Simulation summary

vdW-DF-cx gives silver bismuth telluride (AgBiTe2) (space group R-3m) (started as P-3m1) (remark: doubtful) an energy per atom referenced to the R-3m structure of -6.79 meV/atom. PBEsol+SOC gives GaCr (space group Pm-3m) a DOS near E_F (about ±0.4 eV) of 0.925 states/eV per atom, a largest local magnetic moment (spin contribution) of 2.897 Bohr magnetons and a maximum magnitude of the site-projected orbital moment of 0.008 Bohr magnetons. PET-OMat-S (machine-learned potential) gives Al6Rh2NiCo2Ru (space group Pmm2) an average volume per atom of 13 A^3/atom. rev-vdW-DF2 gives SnHf2Se6 (space group P-31m) a G_VRH of 18.09 GPa, a Young's modulus E in the Hill approximation of 45.65 GPa, an elastic modulus C11 of 93.46 GPa, an elastic modulus C12 of 27.68 GPa, an elastic modulus C13 of 15.19 GPa and an elastic modulus C33 of 30.71 GPa. MACE-MPA-0 (machine-learned potential) predicts that SnPbS3 (space group P4/mbm) has a B_0 of 55 GPa. vdW-DF-cx gives Co2ZrGe3 (space group I4/mmm) (-3% biaxial strain in the (001) plane) a DOS near E_F (about ±0.4 eV) of 0.685 states/eV per atom. DFT-PBEsol gives PdAuIn4 (space group P4/mmm) a lowest optical phonon frequency at Γ (imaginary shown as negative) of 66.52 1/cm. DFT-HSE06 predicts that TiZrSr2O6 (space group C2/m) has an E_form of -3.3 eV atom⁻¹. GLLB-SC gives α-krypton difluoride (at 1 GPa) (remark: doubtful: the differences between the cells may be largely numerical noise or rounding) an electron band mass of 1.55 m0. HSE06+BSE gives C3H9ClSi (space group P2_1/m) a binding energy E_bind of the lowest momentum-direct exciton of 1.555 eV, a spectral position of the lowest-energy bright exciton of 6.099 eV and a refractive index at λ = 589 nm from the Bethe–Salpeter equation of 1.668. DD-r²SCANH predicts that Pb3Nb2O8 (space group R-3m) has a calculated E_g (direct) of 4.936 eV. DFT-PBEsol gives SnTi5Si2 (space group I4/mcm) a DOS near E_F (about ±0.4 eV) of 1.128 states/eV per atom. DFT-PBEsol gives PbMg3SrN4 (space group Cm) (-1.5% uniaxial strain along [001]) a calculated E_g (direct) of 0.390 eV. PET-OMat-S (machine-learned potential) gives Mo2W4NbTa (space group P-4m2) (remark: without LO-TO splitting) a top zone-centre optical mode of 247 1/cm. rev-vdW-DF2 predicts that VHf2S6 (space group R-3) (-1.5% biaxial strain in the (0001) plane) has a DOS near E_F (about ±0.2 eV) of 0.473 states/eV per atom, a spin polarisation near the Fermi level of 94.47 %, a largest local magnetic moment (spin contribution) of 0.993 Bohr magnetons, an energy relative to the unstrained structure of 4.774 meV/atom and an avg. in-plane stress (+ = tension) of -2.474 GPa. In experiments on WSe2 (2H, P63/mmc), the band gap is 1.3 eV (time-resolved ARPES). TM predicts that WSe2 (space group P-6m2) has a calculated band gap E_g of 1.1 eV. DFT-PBEsol gives Li2CuAsS4 (space group Pc) (remark: doubtful) a reciprocal of the direction-averaged inverse hole effective mass of 1.568 m0. revTPSS gives Pb2Mg2CsAs3 (space group Pmmm) a DOS near E_F (about ±0.2 eV) of 0.135 states/eV per atom. DFT-PBEsol predicts that InTlSe (space group C2/m) has an E_form of -0.3 eV atom⁻¹. DFT-r2SCAN predicts that PdTiGe (space group Pnma) (-1% biaxial strain in the (100) plane) has a DOS near E_F (about ±0.4 eV) of 0.393 states/eV per atom, an energy relative to the unstrained structure of 2.940 meV/atom and an avg. in-plane stress (+ = tension) of -2.992 GPa. BEEF-vdW predicts that Sc4La2As2S (space group Cm) has a DOS near E_F (about ±0.2 eV) of 1.031 states/eV per atom. DD-PBE0 gives C6H14N2 (space group P2_1/c) (+0.75% biaxial strain in the (001) plane) a calculated band gap E_g of 7.8 eV. MACE-MPA-0 (machine-learned potential) predicts that CuCoLa2Mg (space group P4/mmm) has a B_0 of 38 GPa. MVS predicts that Ti2ZrN3 (space group I4/mmm) (-0.75% uniaxial strain along [110]) has a DOS near E_F (about ±0.2 eV) of 0.374 states/eV per atom. DFT-PBEsol predicts that FeUS3 (space group Cmcm) has an E_form of -1.0 eV atom⁻¹. DFT-HSE06 predicts that Ir2Co3PtAl2 (space group Pmmm) has a magnetic moment of 0.9 μB/atom. DFT-PBEsol predicts that FeMn (space group P-6m2) (P-6m2 order with 56% unlike pairs) has an E_form of 0.0 eV atom⁻¹. DFT-HSE06 gives InGaNSb (space group P3m1) (at 12 GPa) a DOS near E_F (about ±0.2 eV) of 0.227 states/eV per atom. PET-OMat-S (machine-learned potential) gives Co3NbSi4 (space group R3) a B_0 of 164 GPa. DFT-HSE06 gives Cu3NiBa2Si2 (space group P3m1) a lowest optical phonon frequency at Γ (imaginary shown as negative) of 37.67 1/cm. DFT-HSE06 predicts that Ag6Au2Mn (space group P-1) has a DOS near E_F (about ±0.2 eV) of 0.262 states/eV per atom, a spin polarisation near the Fermi level of -5.82 % and a largest local magnetic moment (spin contribution) of 4.630 Bohr magnetons. In the lab, Ga2La (P6/mmm) shows a volume of 23.71 Å³/atom (diffraction). r²SCAN+rVV10 predicts that Ga2La (space group Fd-3m) has an average volume per atom of 21 A^3/atom.